Calculated properties

KAlSeTe [I2$_{1}$2$_{1}$2$_{1}$] | DFT (PBEsol) | calculated lowest direct band-gap energy E$_{dir}$ 2.369 eV
InGa$_{2}$Si (indium gallium silicide) [Pmmm] | DFT (PBEsol) (remark: doubtful: the k-mesh, or the interpolation on it, may be too coarse) | density of states N(E) averaged over approximately E$_{F}$ ± 0.2 eV 0.417 states/eV per atom | mean magnitude of the group velocity on the Fermi surface 9.608 10⁵ m/s
α-GeTe [R3m] | hybrid DFT (HSE06) | calculated bandgap 0.77 eV [lab value: optical gap = 0.5 eV]
Ti2TaVC4 [P2/m] | PET-OMat-S (machine-learned potential) | Hill shear modulus 178.1 GPa | E$_{Hill}$ 438.1 GPa | Poisson's ratio (Hill) 0.230 | polycrystalline longitudinal elastic wave velocity v$_{l}$ 8.144 km s⁻¹ | transverse elastic wave velocity in the polycrystal 4.823 km s⁻¹ | θ$_{D}$ from the mean sound velocity 733.8 K
Cu2InAlTe4 [I-42m] | DFT (PBEsol) | θ$_{D}$ from the mean sound velocity 219.2 K
intermetallic MoCo$_{2}$ [Immm] | DFT (r2SCAN) | lowest Γ-point phonon frequency excluding acoustic modes (imaginary reported as negative) 156.2 cm^-1
NaScSTe [Cc] | WC | calculated lowest direct band-gap energy E$_{dir}$ 1.711 eV
HgCd$_{2}$SSe$_{2}$ [P3m1], with the lattice vectors of HgZn$_{2}$SSe$_{2}$ | MS-B86bl | calculated lowest direct band-gap energy E$_{dir}$ 0.346 eV
Mn$_{4}$C$_{5}$ (manganese carbide) [I4/m] | r2SCAN+SOC | density of states N(E) averaged over approximately E$_{F}$ ± 0.2 eV 0.395 states/eV per atom | highest spin magnetic moment among all atomic sites 2.481 μ_B | largest absolute orbital contribution to an atom's magnetic moment 0.007 μ_B
In$_{2}$GaTeSe$_{2}$ [P3m1], -1.6% uniaxial deformation along [11$\bar{2}$0] | r2SCAN+D3(BJ) | E$_{strained}$ − E$_{unstrained}$ 1.557 meV atom⁻¹ | longitudinal stress in uniaxial tension (+) or compression (−) -1.056 GPa
Be$_{2}$Pb$_{3}$S$_{3}$Se$_{2}$ [R$\bar{3}$m] | r2SCAN+SOC | density of states N(E) averaged over approximately E$_{F}$ ± 0.2 eV 0.108 states/eV per atom
Ru3AgNi2 [P3m1] | PET-OMat-S (machine-learned potential) | Hill shear modulus 89.84 GPa | E$_{Hill}$ 234.6 GPa | second-order elastic constant C$_{11}$ 369.5 GPa | second-order elastic constant C$_{12}$ 147.8 GPa | second-order elastic constant C$_{13}$ 111.9 GPa | second-order elastic constant C$_{33}$ 333.7 GPa
CsAlSeS [Ama2] | rev-vdW-DF2 | ΔH$_{f}$ -1.34 eV atom⁻¹
AlInGaBAs4 [Pm] | PBEsol+D4 | K$_{0}$ 78 GPa
antifluorite Na2S [Fm-3m] | DFT-LDA | volume 21.7 A^3/atom [lab value: volume = 23.39 Å³/atom (diffraction)]
BeZnSe$_{2}$ (beryllium zinc selenide) [Cm] | DFT (PBEsol) | ΔH$_{f}$ -0.72 eV atom⁻¹